Computed values

In the lab, unstrained MgH2 (P42/mnm) shows a = 4.518, c = 3.023 Å (300 K, synchrotron powder XRD) and a density of 1.45 g/cm³. According to GGA-PBEsol, α-MgH₂ in No. 136 (uniaxial [110] strain of -0.5%) has a unit-cell parameter a of 4.460 Å, a c of 3.011 Å, a D_calc of 1.460 g/cm3, a mean nearest-neighbour (NN) spacing of 1.921 Å, a smallest first-neighbour distance of magnesium of 1.917 Å and a longest Mg–X distance (X = first-shell neighbor) of 1.948 Å.
Experiment gives ZnS (F-43m) a longitudinal speed of sound of 5.36 km/s (sphalerite), a transverse speed of sound of 2.56 km/s (sphalerite) and a Debye temperature of 315 K (cubic, 300 K). According to MACE-MPA-0 (machine-learned potential), zincblende ZnS in No. 216 has a longitudinal wave velocity of the polycrystalline aggregate of 5.294 km/s, a transverse wave speed cT in a polycrystalline solid of 2.782 km/s and a Debye temperature ΘD from the average sound velocity of 340.1 K.